Simulation summary

crystal  symmetry  system  method  remark  result  measured
In<sub>5</sub>AgTe<sub>8</sub>  P-42m  -  DD-RSH-CAM with spin-orbit coupling  -  computed band gap 1.1 eV  band gap = 1.11 eV (optical)
VTaSi<sub>4</sub>  P2  -  r2SCAN  -  density 7.04 g/cm³; energy above competing phases 24 meV/atom; cohesive energy 5.63 eV/atom; states at Fermi level 0.41 per eV per atom  -
orthorhombic RbCuZrTe3  Cmcm  -  r2SCAN  -  density 5.52 g/cm³; energy above competing phases -28 meV/atom; cohesive energy 3.82 eV/atom  -
AlGaS<sub>3</sub>  Cc  -  HSE06  -  computed least direct gap 3.34 eV; computed band gap with spin-orbit coupling 3.34 eV; density 2.88 g/cm³; energy above competing phases 22 meV/atom  -
VGdO<sub>4</sub>  I4<sub>1</sub>/a  -  Boltzmann equation in r2SCAN  without scattering by spins  ratio of the best direction's lattice thermal conductivity to the worst's at 300 K by the Boltzmann equation in r2SCAN 1.19; lattice thermal conductivity in its worst direction at 300 K by the Boltzmann equation in r2SCAN 5.65 W/(m K); mean lattice thermal conductivity at 300 K by the Boltzmann equation in r2SCAN 6.37 W/(m K); mean lattice thermal conductivity in r2SCAN at 300 K in grains of 20 nm 2.93 W/(m K)  VGdO4 (zircon, I41/amd): thermal conductivity = 9.63 W/(m K) (single crystal, along a, 300 K, 1.3 at% Nd)
BeSnP2  I-42d  -  HSE06  -  lattice thermal conductivity in its best direction at 300 K by the Boltzmann equation in HSE06 39.36 W/(m K)  -
HfZn<sub>2</sub>O<sub>4</sub>  C2/m  -  HSE06  -  volume 13 Å³/atom  -
Ti<sub>3</sub>MnSr<sub>4</sub>O<sub>12</sub>  Im-3m  -  r2SCAN+U  -  magnetic moment 0.0 μB/atom  -
Co<sub>4</sub>Mn<sub>3</sub>Ge (11-23)  R-3m  -  r2SCAN  -  surface energy 2.3 J/m2  -
Sr3Al3NbSi2O14  P321  -  Boltzmann equation in r2SCAN  -  share of the lattice thermal conductivity that is tunnelling between modes at 300 K by the Boltzmann equation in r2SCAN 19.97 %; ratio of the best direction's lattice thermal conductivity to the worst's at 300 K by the Boltzmann equation in r2SCAN 1.58; lattice thermal conductivity in r2SCAN at 300 K in the worst direction 2.33 W/(m K); mean width of the phonons, as a share of their frequency, at 300 K by the Boltzmann equation in r2SCAN 2.16 %; mean lattice thermal conductivity at 300 K by the Boltzmann equation in r2SCAN 2.79 W/(m K)  -
In<sub>4</sub>SbTe<sub>3</sub> (110)  Pm-3m  -  r2SCAN+rVV10  -  surface energy 0.5 J/m2  -
YF<sub>3</sub>  P-3c1  -  r2SCAN0  -  computed band gap 11.4 eV  -
rock-salt ZrC  Fm-3m  -  a learned potential, Reuss's bound at 300 K, on a structure that the potential relaxed and DFT didn't  -  Reuss bulk modulus at 300 K by a learned potential 232.6 GPa  bulk modulus = 227.9 GPa (NaCl type)
NbSr<sub>5</sub>N<sub>5</sub>  Pbcm  -  r2SCAN  -  shear modulus 37 GPa; Young's modulus 96 GPa  -
Ba3Lu2O6  I4/mmm  -  r2SCAN  -  computed band gap 2.8 eV  -
VBiSrO<sub>5</sub> (010)  P-1  -  r2SCAN  -  surface energy 0.6 J/m2  -
Ca2Sn3O8  C2/m  -  HSE06  -  computed least direct gap 4.60 eV  -
tetragonal InTe  I4/mcm  -  r2SCAN+rVV10  -  magnetic moment 0.0 μB/atom  -
SnRhCuS<sub>4</sub>  P4<sub>1</sub>22  temperature: 300  HSE06  -  lattice thermal conductivity along c at 300 K by the Boltzmann equation in HSE06 6.24 W/(m K)  -
Sc<sub>2</sub>AsSe  P6<sub>3</sub>/mmc  -  r2SCAN  -  resistivity at 300 K of a square wire 8 nm wide in r2SCAN, with any correction for spin-orbit coupling 31.9 μΩ cm; Drude lifetime of the electrons at 300 K in r2SCAN, with any correction for spin-orbit coupling 14.1 fs; phonon-limited resistivity at 77 K by Ziman's formula 2.99 μΩ cm; plasma energy in r2SCAN, with any correction for spin-orbit coupling 3.61 eV; rise of the phonon-limited resistivity with temperature at 300 K in r2SCAN, with any correction for spin-orbit coupling 0.381 % per K; ratio of the highest to the lowest resistivity by direction in r2SCAN, with any correction for spin-orbit coupling 3.84  -
SnMn<sub>2</sub>CaO<sub>6</sub>  R3  -  r2SCAN+U  -  free path beyond which half of the heat is carried at 300 K by the Boltzmann equation in r2SCAN+U 47.8 nm; share of the heat-carrying phonons' scattering that is by four-phonon collisions at 300 K by the Boltzmann equation in r2SCAN+U 5.0 %  -
Sb<sub>3</sub>Te (111)  Cmcm  -  r2SCAN+rVV10  perhaps lowered by a distortion  surface energy 0.4 J/m2  -
Zr6N5  C2/m  -  r2SCAN with the coupling to phonons  -  Sommerfeld coefficient γ in r2SCAN 15.04 mJ/(mol K²)  -
ZrBa<sub>6</sub>S<sub>8</sub>  Fm-3m  temperature: 300, mass of: Ba, mass: 40.1  Boltzmann equation in r2SCAN, with Ba's mass set to 40.1  -  share of the lattice thermal conductivity that is tunnelling between modes at 300 K by the Boltzmann equation in r2SCAN, with one element's mass changed 10.00 %; share of the heat-carrying phonons' scattering that is by four-phonon collisions at 300 K by the Boltzmann equation in r2SCAN, with one element's mass changed 8.0 %; free path beyond which half of the heat is carried at 300 K by the Boltzmann equation in r2SCAN, with one element's mass changed 24.4 nm; lattice thermal conductivity along a at 300 K by the Boltzmann equation in r2SCAN, with one element's mass changed 3.47 W/(m K); lattice thermal conductivity along b at 300 K by the Boltzmann equation in r2SCAN, with one element's mass changed 3.47 W/(m K); lattice thermal conductivity along c at 300 K by the Boltzmann equation in r2SCAN, with one element's mass changed 3.47 W/(m K)  -